Calculated properties

## NiCuIn4 (space group I422)
MACE-MPA-0 (machine-learned potential) results
shear modulus (Hill average): 23.83 GPa
Young's modulus (Hill average): 64.05 GPa
elastic constant C11: 111.8 GPa
elastic constant C12: 55.16 GPa
elastic constant C13: 49.50 GPa
elastic constant C33: 89.30 GPa

## zinc-blende HgSe (space group F-43m), +2.4% biaxial strain in the (111) plane, other dimensions held
PBE results
remark: without LO-TO splitting
highest zone-center phonon: 101 cm-1
observed: unstrained HgSe (F-43m): highest zone-centre phonon = 133 cm⁻¹ (90 K, Raman scattering)